First-principles data

Mo4V(001) surface (#12), 8.0 Å film by r²SCAN → surface energy 3.39 J/m2
Ag2CdSiS4 (Pmn21), Ga substituting for Cd, 1 in 4 by DSH → calculated widest gap near the Fermi level 1.263 eV, calculated gap between filled and empty levels 0.726 eV, net spin moment of the cell 1 μB, largest spin moment on one atom 0.253 μB [experiment: undoped Ag2CdSiS4 (Pmn21): band gap 2.56 eV (powder, diffuse reflectance)]
Cu3NiTe4 (#215) by TM → calculated band gap 0.00 eV
Ag7Au2Cu6 (#146) by BLYP (remark: doubtful: it includes the strain energy of another functional's geometry) → formation energy 0.21 eV/atom
Mg6SSe4Te (#8) by r²SCAN → formation energy -1.41 eV/atom
tin niobate(001) surface (#15), 5.6 Å film by r2SCAN+D3(BJ) (remark: doubtful: the cells may differ in a second way, such as a distortion that only some of them made, so their differences needn't come from the stated change) → calculated band gap 3.36 eV [experiment: bulk SnNb2O6 (C2/c): band gap 2.4 eV]
Nb5TiC6 (C2/m), (010) surface, 14.1 Å film by BEEF-vdW → density of states within about 0.2 eV of the Fermi level 0.382 states/eV per atom
AgPd2Sn4 (#166), substitutional Sb impurity at the Sn site (SbSn) (10-fold site), 1 in 16 by optPBE-vdW → density of states within about 0.4 eV of the Fermi level 0.392 states/eV per atom